Simulation summary

## CdMg₃Te₄ (P4̄3m)
HSEsol results
computed minimum direct energy gap: 2.69 eV
computed E_g (with SOC): 2.40 eV
density: 4.34 g/cc
decomposition energy ΔE_d (compound minus competing phases): 2 meV per atom
experiment: CdMg3Te4 (alloy, F-43m): band gap 2.8 eV (film)

## Cd₄HgSe₅ (P3m1)
HSE06 results
computed minimum direct energy gap: 0.94 eV
computed E_g (with SOC): 0.82 eV

## CuGdO₃ (Pnma)
HSE06 results
computed minimum direct energy gap: 1.66 eV
density: 7.59 g/cc

## Bi₄CsSe₇ (C2/m)
HSE06 results
computed minimum direct energy gap: 1.46 eV
computed E_g (with SOC): 0.90 eV

## ZnInGaO₄ (IGZO) (R3m)
HSE06 results
computed minimum direct energy gap: 3.05 eV
experiment: ZnInGaO4 (R-3m): band gap 3.27 eV (powder, optical gap)

## α-CoV2O6 (C2/m)
r2SCAN+U results
computed minimum direct energy gap: 2.40 eV

## Rb₃CoF₆ (rubidium hexafluorocobaltate(III)) (Fm3̄m)
HSE06 results
computed minimum direct energy gap: 5.57 eV

## S₃Sr₂Zn (Pnma)
HSE06 results
computed minimum direct energy gap: 3.37 eV

## Sb₃Te₆Y (P2₁/m)
HSE06 results
computed minimum direct energy gap: 0.77 eV
computed E_g (with SOC): 0.54 eV

## Dy5Mo2O12 (C2/m)
r2SCAN results
remark: 4f levels left out
computed minimum direct energy gap: 0.47 eV
computed E_g (with SOC): 0.37 eV

## Sr2SiS4 (P21/m)
r2SCAN+rVV10 results
computed minimum direct energy gap: 3.48 eV
experiment: optical gap 4.35 eV (roughly, the onset of absorption, at an unstated temperature, by diffuse reflectance, on a powder)

## Pb2MgTeO6 (Fm-3m)
HSE06 results
computed minimum direct energy gap: 4.21 eV
computed E_g (with SOC): 3.82 eV

## O₂₀Sn₃Ti₇ (Cmmm)
HSE06 results
computed minimum direct energy gap: 3.30 eV

## Gd₂O₄Sr (Pnma)
HSE06 results
computed minimum direct energy gap: 5.10 eV
computed E_g (with SOC): 5.07 eV
density: 7.28 g/cc
decomposition energy ΔE_d (compound minus competing phases): 15 meV per atom

## orthorhombic gadolinium ferrite
r2SCAN results
computed minimum direct energy gap: 1.67 eV
experiment: band gap 2.18 eV (powder, UV-vis diffuse reflectance)

## LiMnNiO₄ (Imma)
r2SCAN+U results
computed minimum direct energy gap: 0.80 eV

## CdGaSbTe (R3m)
HSE06 results
computed minimum direct energy gap: 0.69 eV

## ZrSe3 (P21/m)
HSE06 results
computed minimum direct energy gap: 1.38 eV

## AsBe₂P₃Si₂ (C2)
HSE06 results
computed minimum direct energy gap: 1.76 eV
computed E_g (with SOC): 1.61 eV
density: 2.94 g/cc
decomposition energy ΔE_d (compound minus competing phases): 5 meV per atom

## wurtzite cadmium(II) selenide (P6₃mc)
HSE06+D3 results
computed minimum direct energy gap: 1.64 eV
computed E_g (with SOC): 1.51 eV
density: 5.73 g/cc
decomposition energy ΔE_d (compound minus competing phases): -346 meV per atom
experiment: band gap 1.7 eV (hexagonal), band gap 1.8 eV (0 K), density 5.74 g/cm³ (300 K)

## Dy₃O₃Sb (C2/m)
HSE06 results
remark: 4f levels left out
computed minimum direct energy gap: 1.46 eV

## Ag₂Ga₂SeTe₃ (C2)
HSE06 results
computed minimum direct energy gap: 1.26 eV

## Ca3Sc4O9 (R3)
HSE06 results
computed minimum direct energy gap: 5.78 eV

## SF₄ (sulfur(IV) fluoride) (P2₁2₁2₁)
HSE06 results
computed minimum direct energy gap: 6.78 eV

## In₂Li₂Se₆Si (Cc)
HSE06 results
computed minimum direct energy gap: 2.44 eV
computed E_g (with SOC): 2.39 eV
experiment: band gap 2.54 eV (powder)

## K₂O₄Zn₃ (C2/c)
HSE06 results
computed minimum direct energy gap: 3.12 eV

## Mg2Cd2TeSe3 (C2)
HSE06 results
computed minimum direct energy gap: 2.39 eV
computed E_g (with SOC): 2.22 eV

## RuSi₂ (Cmce)
HSE06 results
computed minimum direct energy gap: 1.14 eV

## As₄GeSiZn₂ (I4̄)
r2SCAN+rVV10 results
computed minimum direct energy gap: 1.14 eV
computed E_g (with SOC): 0.93 eV

## Cu₂Nd₄O₇ (C2/m)
HSE06 results
remark: 4f levels left out
computed minimum direct energy gap: 3.54 eV
computed E_g (with SOC): 3.19 eV

## LiO₈Se₂Y (I4̄)
HSE06 results
computed minimum direct energy gap: 5.75 eV

## ZnIn₂Te₄ (zinc indium telluride) (I4̄)
HSE06 results
computed minimum direct energy gap: 1.69 eV
experiment: smallest direct gap 1.87 eV (reflectivity)